t-VLaO₄ / ωB97X / theoretical band gap: 9.55 eV; vs observed: VLaO4 (monoclinic monazite, P21/c): band gap 3.5 eV (powder)
CuCo [P-3m1, no. 164], external pressure of 10 GPa / DFT (LDA) / mean density of states in a window of roughly ±0.2 eV centred on EF: 0.773 states/eV per atom / spin polarization ratio near the Fermi energy: -53.75 % / largest single-site spin moment (m_max): 1.613 μ_B